Calculated properties

Task: estimate the PET-OMat-S (machine-learned potential) result for PdNiCuTa (space group P21/m) (SL with (m, n) = (1, 1)).
Answer: ΔH_f -0.2 eV per atom

Q: What does r²SCAN-L give for Ni2TiSiGe (space group P4/mmm) (SL with (m, n) = (2, 2)) (remark: doubtful: it includes the strain energy of another functional's geometry)?
A: The ΔH_f is -0.4 eV per atom.

Task: estimate the DFT-HSE06 result for A15 V3Si.
Answer: ΔH_f -0.6 eV per atom
Measurements on it find a formation enthalpy of -186 kJ/mol.

Task: estimate the SCAN result for CsKNbVN4 (space group F-43m) (1 + 1 superlattice) (remark: doubtful).
Answer: directionally averaged hole effective mass (harmonic mean) 0.406 m₀

Q: What does DFT-HSE06 give for CoNb2 (space group I4/mcm)?
A: The near-Fermi-level density of states (DOS, window half-width ≈ 0.4 eV) is 0.696 states/eV per atom.

Task: estimate the r²SCAN+rVV10 result for tetragonal GeAs.
Answer: calculated E_g 0.0 eV
Measurements on GeAs (monoclinic layered, C2/m) find a band gap of 0.8 eV (single crystal, 77 K, scanning tunnelling spectroscopy).

Q: What does PBEsol+DMFT give for MoY2O2 (space group I4/mmm)?
A: The largest local d moment surviving at long times in the paramagnet is 4.047 μB and the largest instantaneous d-shell magnetic moment is 4.163 μB.

Task: estimate the MACE-MPA-0 (machine-learned potential) result for Zr4CoRh (space group P4/nmm) (2 + 2 superlattice).
Answer: Hill-averaged shear modulus G_H 44.14 GPa, Hill-averaged Young's modulus 120.0 GPa, VRH Poisson's ratio 0.360, v_L (polycrystal) 5.131 km s⁻¹, transverse sound velocity v_t of the polycrystalline aggregate 2.402 km s⁻¹ and Debye temperature from elastic constants 301.4 K

Task: estimate the DFT-r2SCAN result for CuRh4 (space group I4/mmm).
Answer: near-Fermi-level density of states (DOS, window half-width ≈ 0.4 eV) 1.268 states/eV per atom

Q: What does PET-OMat-S (machine-learned potential) give for Co2Mn2TiZr (space group P-4m2) (SL with (m, n) = (2, 2))?
A: The bulk elastic modulus is 145 GPa.

Task: estimate the DFT-r2SCAN result for Si4N4SO (space group Cm).
Answer: average electron effective mass 0.76 m₀

Task: estimate the DFT-r2SCAN result for Al2Pd4CaSr (space group Pmm2) (SL with (m, n) = (1, 1)).
Answer: V/N 21 A^3/atom

Task: estimate the DFT-HSE06 result for HgCdTe2 (space group P3m1) (SL with (m, n) = (1, 1)).
Answer: V/N 35 A^3/atom

Q: What does DFT-HSE06 give for CdGeP2 (space group R3m)?
A: The calculated E_g is 0.0 eV.
In the lab, CdGeP2 (I-42d) shows a band gap of 1.8 eV.

Q: What does DFT-r2SCAN give for Ru3AsP (space group P-3m1) (2 + 2 superlattice)?
A: The calculated E_g is 0.0 eV.

Task: estimate the MACE-MPA-0 (machine-learned potential) result for Mg2CoCd3 (space group R-3m).
Answer: single-crystal elastic constant C44 32.52 GPa, highest phonon frequency at q = 0 for the cell used in the calculation 241.2 cm^-1, VRH Poisson's ratio 0.315, v_L (polycrystal) 4.032 km s⁻¹, transverse sound velocity v_t of the polycrystalline aggregate 2.097 km s⁻¹ and Debye temperature from elastic constants 257.6 K

Task: estimate the DFT (LDA) result for GaScY2C (space group P4/mmm).
Answer: near-Fermi-level density of states (DOS, window half-width ≈ 0.4 eV) 0.434 states/eV per atom

Q: What does DFT-PBEsol give for NiCu (space group P-3m1) (SL with (m, n) = (4, 4))?
A: The crystal density is 9.351 g/cc, the avg. NN distance r_NN is 2.463 Å, the unit-cell edge length a is 2.478 Å, the unit-cell edge length c is 16.33 Å, the Ni–neighbour distance averaged over the 12 closest atoms is 2.469 Å and the Cu–neighbour distance averaged over the 12 closest atoms is 2.501 Å.

Task: estimate the DFT-PBEsol result for GdCsSeS (space group P2/c) (SL with (m, n) = (2, 2)).
Answer: crystal density 5.507 g/cc, avg. NN distance r_NN 2.963 Å, unit-cell edge length a 8.436 Å, lattice parameter b 8.328 Å, unit-cell edge length c 7.196 Å and lattice angle β of the conventional cell 106.8 deg

Task: estimate the PET-OMat-S (machine-learned potential) result for Ni2Cr2WMo (space group Imm2) (SL with (m, n) = (1, 1)).
Answer: bulk elastic modulus 242 GPa

Task: estimate the DFT-PBEsol result for SrCaPd2Ga (space group C2) (1 + 1 superlattice).
Answer: V/N 22 A^3/atom

Q: What does DFT-r2SCAN give for Sn2MgCaO6 (space group C2/m) (SL with (m, n) = (2, 2))?
A: The V/N is 12 A^3/atom.

Task: estimate the DFT-HSE06 result for wurtzite-derived Zn2SbN3.
Answer: calculated E_g 1.6 eV
In the lab, Zn2SbN3 (alloy, P63mc) shows a band gap of 1.55 eV (film, 4.25 K, near-band-edge photoluminescence).

Task: estimate the PET-OMat-S (machine-learned potential) result for Pt2Ir2W (space group P4/n) (SL with (m, n) = (2, 2)).
Answer: bulk elastic modulus 286 GPa